When HfGeO4 (I41/a) is measured, the volume is 10.34 Å³/atom (diffraction). SevenNet-0 (machine-learned potential) gives HfGeO4 (Cmmm) an average volume per atom of 11.2 Å^3/atom.
PET-OMat-S (machine-learned potential) gives cubic Pt₃Al (-1.5% uniaxial strain along [110]) an average volume per atom of 15.0 Å^3/atom.
DFT-LDA predicts that Cd₃Bi₂S₂Cl₈ (C2/m, No. 12) has an average volume per atom of 23.9 Å^3/atom.
SevenNet-0 (machine-learned potential) predicts that Mn₂NiZnAl₄ (Pmmm, No. 47) (-4.5% biaxial strain in the (001) plane) has an average volume per atom of 13.0 Å^3/atom.
DFT (PBE) predicts that Ga2AlSb3 (Imm2) (+2.4% biaxial strain in the (001) plane) has an average volume per atom of 30.9 Å^3/atom.
MACE-MPA-0 (machine-learned potential) gives Sc3BiO6 (R3) (+1% uniaxial strain along [0001]) an average volume per atom of 13.2 Å^3/atom.
DFT (PBE) predicts that Ga2AlP3 (P3m1) (-0.5% biaxial strain in the (11-20) plane) has an average volume per atom of 20.7 Å^3/atom.
Stillinger-Weber (force field) predicts that Zn₄TeSe₃ (P-43m, No. 215) (at 8 GPa) has an average volume per atom of 22.0 Å^3/atom.
DFT (PBE) gives In₄NPAs₂ (Pm, No. 6) an average volume per atom of 24.9 Å^3/atom.
When Li4NH (I41/a) is measured, the volume is 9.79 Å³/atom (293 K, diffraction). r2SCAN meta-GGA gives lithium nitride hydride (I4₁/a, No. 88) an average volume per atom of 9.6 Å^3/atom.
r2SCAN meta-GGA gives Pt2Cu3Al5 (P4/mmm) (+0.75% biaxial strain in the (001) plane) an average volume per atom of 13.7 Å^3/atom.
r2SCAN+D3(BJ) gives zinc thiogallate (R-3m, No. 166) an average volume per atom of 20.0 Å^3/atom.